Computed values

orthorhombic Hf2SnSe5 (Pmmn) | r2SCAN+rVV10 | atomic volume: 29.9 Å³ per atom
monoclinic Cu5Ni2O7 (C2/m) | r2SCAN | atomic volume: 9.8 Å³ per atom
MgPdTe (F-43m) | r2SCAN+rVV10 | atomic volume: 21.2 Å³ per atom
tetragonal Mn2Os (I4/mmm) | r2SCAN | atomic volume: 13.7 Å³ per atom
monoclinic Th2HfTe7 (P2_1/m) | r2SCAN+rVV10 | atomic volume: 35.8 Å³ per atom
tetragonal LiTi2IrSn2 (I-42d) | r2SCAN | atomic volume: 19.2 Å³ per atom
tetragonal KMnO2 (I-42d) | r2SCAN | atomic volume: 14.5 Å³ per atom
orthorhombic Pb4SeBr6 (Imm2) | r2SCAN+rVV10 | atomic volume: 30.6 Å³ per atom
orthorhombic InTaS3I (Pmmn) | r2SCAN+rVV10 | atomic volume: 27.6 Å³ per atom
AgCuS (Cmcm) | r2SCAN+rVV10 | atomic volume: 17.8 Å³ per atom; vs experiment: volume 18.00 Å³/atom (diffraction)
tetragonal DyPtAuIn (P4_2/mmc) | PBE | atomic volume: 20.6 Å³ per atom
Sr2ScUO6 (Fm-3m) | r2SCAN+U | atomic volume: 14.8 Å³ per atom